{"compound": "zinc-blende gallium arsenide", "system": "(001) in-plane biaxial strain of -1.6%", "lab value": "unstrained GaAs (F-43m): volume = 22.59 Å³/atom (diffraction)", "method": "PBE", "atomic volume [Å3/atom]": 23.3}
{"compound": "HfTiO4", "space_group": "I-4m2", "system": "-0.8% biaxial strain in the (001) plane", "method": "PBEsol", "atomic volume [Å3/atom]": 12.6}
{"compound": "cubic perovskite cesium calcium chloride", "space_group": "Pm-3m", "system": "(110) in-plane biaxial strain of -3%", "method": "PBE", "atomic volume [Å3/atom]": 31.4}
{"compound": "SiO2", "space_group": "P1", "system": "-2% biaxial strain in the (001) plane", "lab value": "unstrained SiO2 (P1): volume = 14.74 Å³/atom (diffraction)", "method": "PET-MAD-S 1.6 (machine-learned potential)", "atomic volume [Å3/atom]": 16.6}
{"compound": "10H-SiC", "space_group": "P3m1", "system": "+3.6% biaxial strain in the (0001) plane", "lab value": "unstrained SiC (P3m1): volume = 10.34 Å³/atom (diffraction)", "method": "SevenNet-l3i5 (machine-learned potential)", "atomic volume [Å3/atom]": 11.1}
{"compound": "W4S3Se5", "space_group": "Cm", "system": "Cm ordering, 45% unlike pairs", "method": "GFN1-xTB (tight binding)", "atomic volume [Å3/atom]": 18.1}
{"compound": "HfZr4N5 (hafnium zirconium nitride)", "space_group": "I4/m", "system": "(100) in-plane biaxial strain of +1.2%", "method": "PBE", "atomic volume [Å3/atom]": 12.2}
{"compound": "PtPd5 intermetallic", "space_group": "Pmmm", "method": "EAM (force field)", "atomic volume [Å3/atom]": 14.7}
{"compound": "CdI2-type hafnium disulfide", "method": "MACE-MPA-0+D3(BJ) (machine-learned potential)", "atomic volume [Å3/atom]": 21.6}
{"compound": "LuCoMnO4 (lutetium cobalt manganese oxide)", "space_group": "R3m", "system": "(0001) in-plane biaxial strain of -4.5%", "method": "PET-OMat-S (machine-learned potential)", "atomic volume [Å3/atom]": 11.8}
{"compound": "NaLiTa2O6 (sodium lithium tantalum oxide)", "space_group": "Fm-3m", "system": "under 2.5 GPa", "method": "PBEsol", "atomic volume [Å3/atom]": 12.1}
{"compound": "delta1-molybdenum mononitride", "system": "(10-10) in-plane biaxial strain of -1%", "lab value": "unstrained MoN (P63mc): volume = 10.01 Å³/atom (diffraction)", "method": "SevenNet-0 (machine-learned potential)", "atomic volume [Å3/atom]": 10.2}
{"compound": "WTi3O8 (tungsten titanium oxide)", "space_group": "Cmmm", "method": "PBEsol", "atomic volume [Å3/atom]": 10.6}
{"compound": "Gd2EuO3 (gadolinium europium oxide)", "space_group": "Imm2", "method": "PBE", "atomic volume [Å3/atom]": 19.9}
{"compound": "MnCoNi2", "space_group": "Pmmm", "system": "-0.5% uniaxial strain along [001]", "method": "CHGNet 0.3.0 (machine-learned potential)", "atomic volume [Å3/atom]": 11.1}
{"compound": "Ag11CuSn4 intermetallic", "space_group": "Pmm2", "system": "(001) in-plane biaxial strain of +2.4%", "method": "PBE", "atomic volume [Å3/atom]": 19.4}
{"compound": "Ca2BiTaO6", "space_group": "I4/m", "method": "PBEsol", "atomic volume [Å3/atom]": 14.0}
{"compound": "Ni2Cu3Al intermetallic", "space_group": "Pm", "system": "(001) in-plane biaxial strain of +2.4%", "method": "PBE", "atomic volume [Å3/atom]": 12.4}
{"compound": "CoPdSi2 (cobalt palladium silicide)", "space_group": "Pmn2_1", "method": "PBE", "atomic volume [Å3/atom]": 13.4}
{"compound": "zinc-blende CdTe", "space_group": "F-43m", "lab value": "volume = 34.01 Å³/atom (diffraction)", "method": "PET-OMAD-S (machine-learned potential)", "atomic volume [Å3/atom]": 34.3}
{"compound": "Ag3Cu3Al2 intermetallic", "space_group": "R-3m", "method": "SevenNet-l3i5 (machine-learned potential)", "atomic volume [Å3/atom]": 15.0}
{"compound": "CdHgS2", "space_group": "Cm", "method": "vdW-DF-cx", "atomic volume [Å3/atom]": 25.7}
{"compound": "In3GaTe2Se2", "space_group": "F222", "system": "under 4.5 GPa", "method": "r2SCAN", "atomic volume [Å3/atom]": 26.2}
{"compound": "WGa2B2", "space_group": "Imm2", "system": "-2.4% biaxial strain in the (100) plane", "method": "PBE", "atomic volume [Å3/atom]": 12.5}